When As₃Ga₄N (space group P3m1) is calculated with DFT (PBE), the volume is 20.9 Å³ per atom. We ran PET-OMat-S (machine-learned potential) on Al₂Ti (space group Cmmm) (+2.4% uniaxial strain parallel to [100]) and found that its volume is 16.1 Å³ per atom. Measurements on unstrained Al2Ti (Cmmm) find a volume of 16.09 Å³/atom (diffraction). When AsP₄ (space group I4/mmm) is calculated with PBE+rVV10L, the volume is 17.6 Å³ per atom. We ran DFT (PBE) on B₃CV₁₆Y₄ (space group P6̄m2) and found that its volume is 15.0 Å³ per atom. When CoMo (space group Pm3̄m) is calculated with MACE-MPA-0 (machine-learned potential) (remark: not the ground state), the volume is 13.3 Å³ per atom. We ran SevenNet-l3i5 (machine-learned potential) on Al₂NbO₆Sr (space group I4̄2m) and found that its volume is 10.3 Å³ per atom. We ran r²SCAN+D4 on AuBrPSb (space group P3m1) (P = 1 GPa) and found that its volume is 25.3 Å³ per atom. When TiW (space group Cmmm) (-1.5% uniaxial strain along [010]) is calculated with DFT (r2SCAN), the volume is 16.0 Å³ per atom. We ran PBE+rVV10L on ordered CoGe₀.₂₅Si₀.₇₅ (space group R3) and found that its volume is 11.2 Å³ per atom. When Cu (space group Cmcm) is calculated with MACE-MPA-0 (machine-learned potential), the volume is 12.6 Å³ per atom. Measurements on Cu (Fm-3m) find a volume of 11.50 Å³/atom (diffraction). We ran DFT (PBEsol) on Rb2PdAgF6 (space group I4/mmm) (-2% uniaxial strain along [001]) and found that its volume is 16.0 Å³ per atom. When ordered PbHf₀.₅Ti₀.₅O₃ (space group P4/mmm) (P = 2.5 GPa) is calculated with DFT-LDA, the volume is 12.5 Å³ per atom. When S₂Zr (space group P2₁/c) is calculated with PET-OMat-S (machine-learned potential), the volume is 21.0 Å³ per atom. We ran PET-MAD-S 1.6 (machine-learned potential) on HfO₆TaZr (space group P3m1) and found that its volume is 10.6 Å³ per atom. We ran PET-OMat-S (machine-learned potential) on Al₅Nb₃ (space group Pmmm) ((001) plane strained biaxially by +1.5%) and found that its volume is 16.8 Å³ per atom. We ran r²SCAN+D3(BJ) on Se₃Te (space group P4/mmm) (+0.8% uniaxial strain parallel to [001]) and found that its volume is 24.5 Å³ per atom. When ordered W₀.₂₅Mo₀.₇₅S₁.₅Se₀.₅ (space group Cm) (P = 3 GPa) is calculated with GFN1-xTB (tight binding) (remark: doubtful: it relaxed to a cell whose proportions differ from the given one's by over 8%), the volume is 17.1 Å³ per atom. When ZnSiN2 (space group P3m1) is calculated with CHGNet 0.3.0 (machine-learned potential), the volume is 10.8 Å³ per atom. When O₆Si₂Sn (space group C2) is calculated with SevenNet-0 (machine-learned potential), the volume is 15.0 Å³ per atom. When MnSeO4 (space group Cmcm) (spins ferromagnetic) is calculated with DFT (PBE), the volume is 13.8 Å³ per atom. Measurements on MnSeO4 (Pnma) find a volume of 13.39 Å³/atom (diffraction). When AlBNP (space group P6̄m2) is calculated with DFT-LDA, the volume is 14.0 Å³ per atom. When Cu₃MgO₄ (space group Amm2) is calculated with MACE-MPA-0 (machine-learned potential), the volume is 12.4 Å³ per atom. When ordered Ge₀.₉Si₀.₁ (space group R3m) ((101̄0) plane strained biaxially by +3%) is calculated with PET-MAD-S 1.6 (machine-learned potential), the volume is 23.6 Å³ per atom. We ran DFT (PBEsol) on AgCuS (space group Cmcm) (+0.75% biaxial strain in the (100) plane) and found that its volume is 17.7 Å³ per atom. Experimentally, unstrained AgCuS (Cmcm) has a volume of 18.00 Å³/atom (diffraction). When Cr₂MoO₉ (space group P4/mmm) (P = 10 GPa) is calculated with PET-MAD-S 1.6 (machine-learned potential), the volume is 11.8 Å³ per atom. When ZrTi2VSi4 (space group Pmmm) is calculated with DFT (r2SCAN), the volume is 14.9 Å³ per atom. When O₄SiTi (space group Fmmm) is calculated with SevenNet-0 (machine-learned potential), the volume is 21.6 Å³ per atom. We ran DFT (PBE) on Al₂InNi (space group P2/m) and found that its volume is 16.9 Å³ per atom. We ran PBE+rVV10L on MoSTe (space group R3m) (+3% biaxial strain in the (0001) plane) and found that its volume is 22.2 Å³ per atom. We ran rev-vdW-DF2 on Al₂B₂N₃Sb (space group P6̄m2) and found that its volume is 14.2 Å³ per atom. When Ba₂O₆PdW (space group Fm3̄m) is calculated with DFT (PBEsol), the volume is 13.7 Å³ per atom. We ran PET-OMat-S (machine-learned potential) on PdPtSi (space group F4̄3m) and found that its volume is 15.7 Å³ per atom.